Calculated properties

When CoKAs (P4/nmm) is calculated with r2SCAN+rVV10, the bulk modulus is 22 GPa. We ran r²SCAN on CdTi2Se4 (C2/m) and found that its bulk modulus is 60 GPa. When Ga2Ru3Cr (P-3m1) is calculated with r²SCAN, the bulk modulus is 221 GPa. When Sc3SiS2 (Immm) is calculated with r²SCAN, the bulk modulus is 94 GPa. When AlOsVTi (F-43m) is calculated with r²SCAN, the bulk modulus is 194 GPa. We ran r²SCAN on GaZnMn6Nb4 (P-3m1) and found that its bulk modulus is 114 GPa. When RuSrO3 (P6_3/mmc) is calculated with r²SCAN, the bulk modulus is 133 GPa. Measurements on RuSrO3 (Pnma) find a bulk modulus of 171.5 GPa (polycrystal, speeds of sound). When Ru2FeScB2 (P-6m2) is calculated with r²SCAN, the bulk modulus is 168 GPa. When rhombohedral BiAgSe2 is calculated with r2SCAN+rVV10, the bulk modulus is 66 GPa. We ran r²SCAN on Mn3Dy2Si (R-3m) and found that its bulk modulus is 68 GPa. We ran r²SCAN on Al6Mn4Ni5Ge3O24 (C2/m) and found that its bulk modulus is 199 GPa. When pyrochlore V2Lu2O7 is calculated with r²SCAN, the bulk modulus is 219 GPa. We ran r²SCAN on Fe2Ni4N (Cmmm) and found that its bulk modulus is 201 GPa. When PtNbCuS4 (I-4) is calculated with r²SCAN, the bulk modulus is 30 GPa. We ran r²SCAN on CrB-type MnB and found that its bulk modulus is 254 GPa. We ran r²SCAN on Co2TiIn (Fm-3m) and found that its bulk modulus is 149 GPa. When Al5CrNb12C6 (P-62m) is calculated with r²SCAN, the bulk modulus is 177 GPa. We ran r²SCAN on FeCo2Al8 (Immm) and found that its bulk modulus is 130 GPa. When VTi5N8 (F-43m) is calculated with r²SCAN, the bulk modulus is 249 GPa. We ran r2SCAN+U on V2CsF6 (Imma) and found that its bulk modulus is 55 GPa. We ran r²SCAN on Li2Ti3VN6 (C2/m) and found that its bulk modulus is 210 GPa. We ran r²SCAN on Cu17Pt6Pd9 (Fm-3m) and found that its bulk modulus is 189 GPa. When Ta2PbSe (P4/nmm) is calculated with r²SCAN, the bulk modulus is 48 GPa. When Sr2PbTeSe2 (I4/mmm) is calculated with r2SCAN+rVV10, the bulk modulus is 46 GPa. When Mo2Nb2O11 (Cm) is calculated with r²SCAN, the bulk modulus is 135 GPa. We ran r2SCAN+rVV10 on SnLa2S (R-3m) and found that its bulk modulus is 60 GPa. When Ga8IrCo4 (P4/mmm) is calculated with r²SCAN, the bulk modulus is 128 GPa. When SiP2O7 (P-1) is calculated with r²SCAN, the bulk modulus is 121 GPa. When LaTa4O12 (Im-3m) is calculated with r²SCAN, the bulk modulus is 215 GPa. When Pr2B4O8ICl (P1) is calculated with r2SCAN+rVV10, the bulk modulus is 57 GPa. When Al4Cd7CaAs4S8 (R3m) is calculated with r2SCAN+rVV10, the bulk modulus is 65 GPa. We ran r²SCAN on Ni2NbSn (Fm-3m) and found that its bulk modulus is 189 GPa.